Simulation summary

At the rVV10 level, S$_{Se}$ in BeSe in P-3m1 (on 1 of 18 sublattice sites) shows a calculated largest E$_{g}$ near the Fermi energy of 2.964 eV and a calculated E$_{gap}$ (HOMO-LUMO) of 2.964 eV. Experimentally, undoped BeSe (F-43m) has a band gap of 4.2 eV.

According to HSE06, neutral V$_{Ca}$ (next to 6 Cu and 6 P) in Ca$_{3}$Cu$_{2}$Zn$_{2}$P$_{4}$ in P-3m1 (33 atoms per supercell) has a calculated largest E$_{g}$ near the Fermi energy of 0.648 eV and a calculated E$_{gap}$ (HOMO-LUMO) of 0.000 eV.

At the r²SCAN level, Zr substituting for V in VFe4AlSi2 in R-3m (1 in 4) shows a calculated largest E$_{g}$ near the Fermi energy of 0.548 eV and a calculated E$_{gap}$ (HOMO-LUMO) of 0.000 eV.

According to HSE06+D3(BJ), InGa7TeSe7 in P3m1 has a calculated largest E$_{g}$ near the Fermi energy of 0.927 eV and a calculated E$_{gap}$ (HOMO-LUMO) of 0.927 eV.

According to evGW0@r2SCAN, neutral As$_{i}$ in BeAs$_{2}$ in P2$_{1}$/c (48 atoms per supercell) has a calculated largest E$_{g}$ near the Fermi energy of 0.887 eV and a calculated E$_{gap}$ (HOMO-LUMO) of 0.887 eV.

At the DD-RSH-CAM level, S$_{O}$ in ZnO in Pm-3n (on 1 of 12 sublattice sites) shows a calculated largest E$_{g}$ near the Fermi energy of 3.661 eV and a calculated E$_{gap}$ (HOMO-LUMO) of 3.661 eV. When undoped ZnO (phase not stated) is measured, the band gap is 3.2 eV (probably optical gap).

At the HSE06 level, WO$_{3}$ in P-42$_{1}$m shows a calculated largest E$_{g}$ near the Fermi energy of 2.272 eV and a calculated E$_{gap}$ (HOMO-LUMO) of 2.272 eV. Measurements on WO3 (P21/c) find a band gap of 2.7 eV.

According to GW (G0W0@r2SCAN), neutral V$_{O}$ in kapellasite (H$_{6}$Cu$_{3}$ZnO$_{6}$Cl$_{2}$) (36 atoms per supercell) (remark: doubtful) has a calculated largest E$_{g}$ near the Fermi energy of 2.372 eV.

At the r2SCAN+D4 level, a neutral Zn vacancy (site 2 of 3) in MgHgZn3Te5 in Cm (30-atom cell) (remark: doubtful) shows a calculated largest E$_{g}$ near the Fermi energy of 1.004 eV.

According to HSE06, In$_{Cd}$ in CdAl$_{2}$SnO$_{6}$ in R3 (on 1 of 7 sublattice sites) has a calculated largest E$_{g}$ near the Fermi energy of 3.621 eV and a calculated E$_{gap}$ (HOMO-LUMO) of 0.000 eV.

According to B3LYP, Si$_{Ge}$ in SnGeO$_{3}$ in P2$_{1}$/c (on 1 of 8 sublattice sites) has a calculated largest E$_{g}$ near the Fermi energy of 3.344 eV and a calculated E$_{gap}$ (HOMO-LUMO) of 3.344 eV.

According to PBEsol+D3, Al substituting for Cd in Mg2CdZnSe4 in P3m1 (1 in 4) has a calculated largest E$_{g}$ near the Fermi energy of 1.369 eV and a calculated E$_{gap}$ (HOMO-LUMO) of 0.000 eV.

According to r2SCAN+rVV10, a rhenium-for-tin substitution in chalcopyrite CdSnP₂ (1 in 10) has a calculated largest E$_{g}$ near the Fermi energy of 0.434 eV and a calculated E$_{gap}$ (HOMO-LUMO) of 0.434 eV. In experiments on undoped CdSnP2 (chalcopyrite, I-42d), the band gap is 1.17 eV (direct, lowest interband transition A).

According to N12-SX, Na4TlI5 in Immm has a calculated largest E$_{g}$ near the Fermi energy of 3.888 eV and a calculated E$_{gap}$ (HOMO-LUMO) of 3.888 eV.

At the HSE06 level, V substituting for Mo (site 2 of 3) in WMo3S2Se6 in Pmm2 (1 in 6) shows a calculated largest E$_{g}$ near the Fermi energy of 0.911 eV and a calculated E$_{gap}$ (HOMO-LUMO) of 0.000 eV.

At the PBEsol level, neutral V$_{Li}$ (9-fold site) in Li$_{14}$P$_{2}$N$_{6}$O$_{3}$ in P-3 (25 atoms per supercell) shows a calculated largest E$_{g}$ near the Fermi energy of 3.844 eV and a calculated E$_{gap}$ (HOMO-LUMO) of 0.000 eV.

At the HSE06 level, Al$_{Cd}$ in NaCuCdS$_{2}$ in P3m1 (on 1 of 9 sublattice sites) shows a calculated largest E$_{g}$ near the Fermi energy of 1.086 eV and a calculated E$_{gap}$ (HOMO-LUMO) of 0.000 eV.

At the HSE06 level, Na$_{2}$ZnGeO$_{4}$ in Pc shows a calculated largest E$_{g}$ near the Fermi energy of 4.534 eV and a calculated E$_{gap}$ (HOMO-LUMO) of 4.534 eV.

According to DD-r2SCANH, Au substituting for V in Ca3V2O8 in C2/m (1 in 8) (remark: doubtful) has a calculated largest E$_{g}$ near the Fermi energy of 3.097 eV. In the lab, undoped Ca3V2O8 (R3c) shows an optical gap of 3.55 eV (powder, UV-vis diffuse reflectance onset).

At the r²SCAN level, neutral v$_{O}$ in PbVAsO$_{6}$ in P312 (27 atoms per supercell) shows a calculated largest E$_{g}$ near the Fermi energy of 0.734 eV and a calculated E$_{gap}$ (HOMO-LUMO) of 0.305 eV.

According to TM, O$_{F}$ in ZnReF$_{6}$ in R-3 (16.7% O-doped) has a calculated largest E$_{g}$ near the Fermi energy of 2.010 eV and a calculated E$_{gap}$ (HOMO-LUMO) of 0.167 eV.

According to r²SCAN, Cs6Tl3Ti3Br16Cl2 in I4mm (far pair) (remark: doubtful) has a calculated largest E$_{g}$ near the Fermi energy of 1.370 eV.

According to LDA, neutral Sn$_{i}$ in ZrSn$_{2}$O$_{6}$ in P-31m (27 atoms per supercell) has a calculated largest E$_{g}$ near the Fermi energy of 1.401 eV and a calculated E$_{gap}$ (HOMO-LUMO) of 0.783 eV.

According to HSE06, Pb$_{Si}$ (next to 2 Ge and 2 Si) in Si$_{2}$GeSn in I2$_{1}$2$_{1}$2$_{1}$ (on 1 of 16 sublattice sites) has a calculated largest E$_{g}$ near the Fermi energy of 0.707 eV and a calculated E$_{gap}$ (HOMO-LUMO) of 0.707 eV.